Calculated properties

[r²SCAN] Hg₂SSe (P3m1, no. 156): E_f = -0.2 eV/atom
[PBE] HfTi₂C₃ (P3̄m1, no. 164), neutral Ti monovacancy (VTi), 24-atom supercell, elemental reference states: defect formation energy = 8.9 eV
[PBE] AlBN2 (R3m): E_f = -0.9 eV/atom
[LDA] Cu₂WS₂Se₂ (P2, no. 3), 2D sheet, 1 monolayer: electron affinity χ = 4.0 eV
[PBE+D3(BJ)] Ga₂TeSe (P6₃mc, no. 186), 2D sheet, 4L (remark: doubtful): CBM effective mass = 0.15 m₀
[r²SCAN] In₅GaTe₃Se₃ (Cm, no. 8) (remark: doubtful: it includes the strain energy of another functional's geometry): E_f = -0.6 eV/atom
[PBE] BaSrTiNbO₆ (F4̄3m, no. 216): density of states within about 0.4 eV of the Fermi energy = 0.221 states/eV per atom, energy relative to the composition-weighted average of Sr₂TiNbO₆ and Ba₂TiNbO₆ in their I4/m forms = 6.642 meV per atom
[HSE06] Sn₂SO, 2D sheet: calculated band-gap energy = 2.2 eV
[LDA] ReSTe (P63mc) (remark: doubtful: it includes the strain energy of another functional's geometry): E_f = -0.1 eV/atom
[PBE] HfZrCN (P2₁/m, no. 11), (010) slab, film 9.7 angstroms in thickness (remark: doubtful: it includes the strain energy of another functional's geometry): specific surface energy = 3.2 J m-2
[HSE06@PBE] ilmenite-type lithium niobate (R3̄, no. 148), neutral O monovacancy (VO), cell size N_atoms = 40: calculated widest band gap in the vicinity of the Fermi level = 3.767 eV, calculated highest occupied to lowest unoccupied eigenvalue gap = 1.901 eV; vs experimental value: undoped LiNbO3 (R3c): optical gap 3.81 eV (optical absorption)
[PBEsol] Cd₂HgZn₃Se₃Te₃ (P31m, no. 157): calculated band-gap energy = 0.0 eV